First-principles data

Crystal, Symmetry, System, Theory, Remark, Result, measured
iron monoboride, Cmcm, "(100) facet, 8.5 Å thick film", PBEsol+DMFT, -, largest lasting moment of a d shell in the paramagnet 1.667 μB; largest instantaneous moment of a d shell 2.238 μB, -
anatase titanium(IV) oxide, -, -, DFT-HSE06, -, calculated band gap 3.71 eV, band gap = 3.2 eV (anatase)
Fr6H2BrF3, Cm, -, DFT-HSE06, -, energy of formation -1.62 eV/atom, -
HfRuFeGa, F-43m, -, SevenNet-l3i5 (machine-learned potential), -, lowest optical phonon at the zone centre (negative if imaginary) 93.47 cm⁻¹, -
MnNi2Zn, P4/mmm, "point defect Ni_Mn^0, cell size N_atoms = 32", DFT-r2SCAN, -, density of states within about 0.4 eV of the Fermi level 0.388 states/eV per atom; spin polarisation near the Fermi level -18.25 %; net spin moment of the cell 36.13 μB; largest spin moment on one atom 3.795 μB, -
HfSnS2Se2, C2/m, "point defect Cl_S (next to 3 Sn), 1/8 substitution", MACE-MPA-0+D3(BJ) (machine-learned potential), -, substitution energy -0.69 eV, -
LaPt2Zn2, I4/mmm, "(100) facet, 8.0 Å thick film", DFT-r2SCAN, -, surface energy 1.29 J/m2, -
RhAu2Bi4, C2/m, "point defect V_Bi^0 (site 1 of 3), 28-atom simulation cell, with respect to the elemental phases", DFT-r2SCAN, -, defect formation energy 1.45 eV, -
β-dialuminium titanium pentaoxide, -, "point defect In_Al, 1/12 substitution", DFT-HSE06, -, calculated widest gap near the Fermi level 4.855 eV; calculated gap between filled and empty levels 4.855 eV, -
Zn6S5Te, R3, "P substituting for S (site 3 of 3), 1 in 20", DFT-PBEsol, doubtful, net spin moment of the cell 0.231 μB; largest spin moment on one atom 0.041 μB, -
Ru5Ni2, R-3m, "(11-20) facet, 5.3 Å thick film", DFT-HSE06, -, calculated band gap 0.00 eV, -
Y2GeCl2, R-3m, "neutral Cl-on-Ge antisite, 35-atom cell, from the pure elements", HSE06+D3(BJ), doubtful: it includes the strain energy of another functional's geometry, defect formation energy -1.05 eV, -
Sn5Te6, C2/m, -, MACE-MPA-0 (machine-learned potential), -, volume 33.3 Å³/atom, -
ThCuPO, P4/nmm, -, HSE12s+SOC, -, calculated band gap 0.00 eV, -
LaMnAl11, P-1, -, DFT-r2SCAN, -, lattice constant a 5.210 Å; lattice constant b 6.837 Å; lattice constant c 7.103 Å, -
Fe5Co3Pd2, C2/m, -, DFT-PBEsol, -, volume 11.9 Å³/atom, -
ZrP2O6F2, -, "point defect V_F^0 in a sheet, cell size N_atoms = 33", WC, doubtful, ionization energy 6.25 eV, -
CoIn6Bi2, P-62m, "(10-10) surface, 13.8 Å film", DFT-HSE06, -, calculated band gap 0.00 eV, -
Al2NP, Cm, "(010) surface, 5.2 Å film", DFT-HSE06, -, mean distance to the nearest neighbour 1.958 Å; distance between the film's outermost nuclei 4.205 Å; shortest distance between two atoms 1.792 Å, -
RbNaO, P4/nmm, "(100) surface, 6.1 Å film", DFT-r2SCAN, -, ionization energy 2.48 eV, -
ordered Mg0.5Zn0.5Ag, Fm-3m, "point defect Pb_Mg, 1/8 substitution", DFT-r2SCAN, -, lattice constant a 6.474 Å; mean distance from the doped site to its 8 nearest neighbours 2.913 Å; change in volume per atom 2.493 %, -
Y3Te2Se, I4/mmm, "(110) facet, 8.9 Å thick film", DFT-HSE06, -, density of states within about 0.2 eV of the Fermi level 0.453 states/eV per atom, -
LiSr3Ru2O9, P-3, "point defect Ba_Sr (site 1 of 2), 1/9 substitution", vdW-DF2, doubtful: it includes the strain energy of another functional's geometry, substitution energy 0.11 eV, -
lutetium lithium fluoride, I4_1/a, -, DFT-HSE06, -, volume 11.6 Å³/atom, -
ordered TiPtGe0.25Si0.75, I-42m, "point defect Sb_Si (site 2 of 2), 1/6 substitution", LAK, doubtful: it includes the strain energy of another functional's geometry, substitution energy 1.36 eV, -
RbLiWO4, I-4, "(100) facet, 11.5 Å thick film", DFT-r2SCAN, -, ionization energy 7.03 eV, -
AuAl8, I4/mmm, -, DFT-r2SCAN, -, density of states within about 0.2 eV of the Fermi level 0.308 states/eV per atom, -
Ca2VO4, Pbam, "(010) facet, 4.6 Å thick film", LDA+U, doubtful: it includes the strain energy of another functional's geometry, surface energy 1.71 J/m2, -
Pt4Ni3Cu9, Amm2, "point defect V_Pt^0 (next to 10 Cu and 2 Ni), 32-atom simulation cell, with respect to the elemental phases", AM05, doubtful: it includes the strain energy of another functional's geometry, defect formation energy 2.35 eV, -
Co5Al6, C2/m, "point defect Ni_Co (14-fold site), 1/15 substitution", SOGGA, -, substitution energy -0.06 eV, -
LaCo3Ga2, P6/mmm, "point defect In_Ga, 1/12 substitution", AM05, -, density of states within about 0.4 eV of the Fermi level 1.107 states/eV per atom; spin polarisation near the Fermi level -39.97 %; net spin moment of the cell 8.792 μB; largest spin moment on one atom 1.014 μB, -
La6GeTe3S2, C2/m, "point defect P_Te (site 2 of 2), 1/9 substitution", DFT-PBEsol, -, density of states within about 0.4 eV of the Fermi level 0.464 states/eV per atom, -